TM predicts that Sr₄As₂O [I4mm, tetragonal] has a V/N of 27.3 Å3/atom.
PET-MAD-S 1.6 (machine-learned potential) gives Zr2AgAuZn2 [P-6m2] (at 5 GPa) a V/N of 17.1 Å3/atom.
r2SCAN gives La₃O₄Br [P4/mmm, tetragonal] a formation enthalpy of -3.54 eV atom⁻¹.
AM05 predicts that HfTi2FeOs2Al6 [Imm2] has a V/N of 14.3 Å3/atom.
HSE06 predicts that VSi [P2₁3, cubic] has a V/N of 12.9 Å3/atom.
HSE12s gives Y₂VPt₃ [R-3m, rhombohedral] a theoretical E_gap of 0.00 eV.
LDA gives Nb₆WPt [I4/mmm, tetragonal] (remark: doubtful: it includes the strain energy of another functional's geometry) a formation enthalpy of -0.14 eV atom⁻¹.
PET-OMAD-S (machine-learned potential) predicts that LaCuAl5 [P4/mmm] has a K_0 of 75 GPa.
r2SCAN gives magnesium telluride [F-43m, cubic] a V/N of 33.7 Å3/atom. Experimentally, MgTe (P63mc) has a volume of 32.42 Å³/atom (diffraction).
PBEsol gives LaCo₂Ga [R-3m, rhombohedral] a V/N of 17.8 Å3/atom.
r2SCAN gives LiCdN [R3m, rhombohedral] a lattice constant a of 2.974 angstrom, a cell length c of 34.03 angstrom, a crystallographic density D_x of 5.098 g/cc and a mean NN distance of 2.078 angstrom.
GFN1-xTB (tight binding) predicts that AlB3N4 [P-4m2] (+3.6% biaxial strain in the (001) plane) has a strain-induced change in total energy of 31.27 meV/atom and an avg. in-plane stress (+ = tension) of 18.39 GPa.
HSE06 predicts that TaSc₂Ru₃ [P4/mmm, tetragonal] has a single-crystal elastic constant C33 of 347.8 GPa, a single-crystal elastic constant C44 of 82.63 GPa, a Voigt-Reuss-Hill Poisson ratio ν_VRH of 0.272, a polycrystalline longitudinal sound velocity of 5.773 km/s, a polycrystalline transverse sound velocity of 3.230 km/s and a θ_D from the mean sound velocity of 424.6 K.
r2SCAN predicts that HfCdNAs [R-3m] has a V/N of 18.1 Å3/atom.
HSE06 gives SrInSnH [P3m1] a lattice constant a of 4.669 angstrom, a cell length c of 5.256 angstrom, a crystallographic density D_x of 5.391 g/cc, a mean NN distance of 2.342 angstrom and an average distance between Sr and its 3 nearest neighbours of 2.716 angstrom.
PBEsol+SOC gives ZrTiPt₂Si₂ [P-4m2, tetragonal] (remark: doubtful: it includes the strain energy of another functional's geometry) a formation enthalpy of -1.00 eV atom⁻¹.